First-principles data

| compound | symmetry | system | method | remark | result | experimental value |
|---|---|---|---|---|---|---|
| orthorhombic Ti3NbSi8 | Pmm2 | under uniaxial strain of +1% in the [100] direction | PET-OMat-S (machine-learned potential) | - | energy relative to the unstrained cell 0.919 meV/atom; uniaxial stress, positive in tension 2.029 GPa | - |
| tetragonal Sn2Rb2H5Br | P4/mmm | 1 GPa | DFT-PBE | doubtful | density of states within about 0.2 eV of the Fermi level 0.061 states/eV per atom | - |
| monoclinic BiAg2SbS4 | C2/m | - | PET-OMat-S+D3(BJ) (machine-learned potential) | - | shear modulus (Hill average) 22.83 GPa; Young's modulus (Hill average) 61.95 GPa; Poisson's ratio (Hill average) 0.357; longitudinal speed of sound in a polycrystal 3.923 km/s; transverse speed of sound in a polycrystal 1.850 km/s; elastic Debye temperature 224.7 K | - |
| tetragonal MoW2Ge3Si3 | I4mm | - | DFT-r2SCAN | - | lattice constant a 3.267 Å; lattice constant c 24.01 Å; density 9.925 g/cm³; mean distance to the nearest neighbour 2.611 Å | - |
| FePtPdNi | Pmmm | - | WC | - | density of states within about 0.2 eV of the Fermi level 0.863 states/eV per atom; mean Fermi velocity 3.227 10⁵ m/s; spin polarisation near the Fermi level -53.96 %; largest spin moment on one atom 3.206 μB | - |
| SiO2 | Fddd | +1% uniaxial strain along [100] | DFT-r2SCAN | - | calculated smallest direct gap 6.284 eV | unstrained SiO2 (P42/mnm): optical gap = 8.75 eV (single crystal, 290 K, optical absorption threshold) |
| HfSnSe4 | Cmmm | - | DFT-PBE | - | volume 27.5 Å³ per atom | - |
| trigonal GeTaCSn | P3m1 | - | DFT-PBEsol | - | volume 18.4 Å³ per atom | - |